First-principles data

SnGeO2, sheet by HSE06 hybrid DFT -> computed band gap 3.49 eV
InSb(110) slab, 11.7 Å film by DFT-LDA -> ionization energy 4.74 eV; vs observed: ionisation energy 4.84 eV (single crystal, (110) face, 1x1 surface)
rock-salt NaCl (Fm-3m) by GGA-PBEsol -> lattice constant a 5.595 Å, density 2.217 g/cm³, mean distance to the nearest neighbour 2.797 Å, shortest distance between two atoms 2.797 Å; vs observed: a = 5.638 Å (rock salt), density 2.164 g/cm³ (rock salt, 297 K)
MgZnO2(10-10) slab (R-3m, No. 166), 5.3 Å film by HSE06@PBE -> computed smallest direct gap 2.651 eV; vs observed: MgZnO2 (alloy, P63mc): band gap 4.5 eV (film)
W3MoB8 (P3m1, No. 156), O dopant on a B site (O_B) (site 6 of 8), 12.5% O by revTPSS -> density of states within about 0.4 eV of the Fermi level 0.309 states/eV per atom
BaSrTi2O6 (P4mm, No. 99), Na dopant on a Sr site (Na_Sr), 1 in 4 by GGA-PBE -> lattice constant a 3.929 Å, lattice constant c 8.384 Å, mean distance from the doped site to its 12 nearest neighbours 2.853 Å, change in volume per atom 1.090 %
zinc blende CdS (F-43m, No. 216) by PBE+D3(BJ) (remark: doubtful: it includes the strain energy of another functional's geometry) -> energy of formation -0.67 eV/atom; vs observed: formation enthalpy -147.6 kJ/mol (powder, 298 K, oxide melt drop solution calorimetry)
CoCuSi2(010) slab (Pmc21, No. 26), 11.3 Å film by GGA-PBEsol -> density of states within about 0.2 eV of the Fermi level 0.474 states/eV per atom